DFT results

## CaMgSb (No. 139)
r²SCAN+SOC results
calculated band gap Eg: 0.00 eV

## Zr3Ga5 (Cmcm), (100) surface, 8.8 Å film
HSE06 results
calculated band gap Eg: 0.00 eV

## fluorite calcium difluoride(311), 4.9 Å thick layer
SG4 results
calculated band gap Eg: 5.23 eV
experiment: bulk CaF2 (Fm-3m): band gap = 11.8 eV (indirect)

## Ba2Mg3Pt2 (No. 12)
BEEF-vdW results
calculated band gap Eg: 0.00 eV

## Zn8SeTe7 (Pmm2)
HSE06 results
calculated band gap Eg: 2.00 eV

## I6InLu (No. 5), ultrathin sheet, N = 2 layers
SCAN results
calculated band gap Eg: 2.15 eV

## alpha-tellurium(IV) oxide(100), 12.1 Å thick layer
HSE03 results
calculated band gap Eg: 3.87 eV
experiment: TeO2 (P41212): optical gap = 3.69 eV (from a Tauc plot for an indirect gap, at room temperature, by diffuse reflectance, on a powder)

## GaNi8Pt2(100) (No. 12), 12.3 Å thick layer
HSE06 results
calculated band gap Eg: 0.00 eV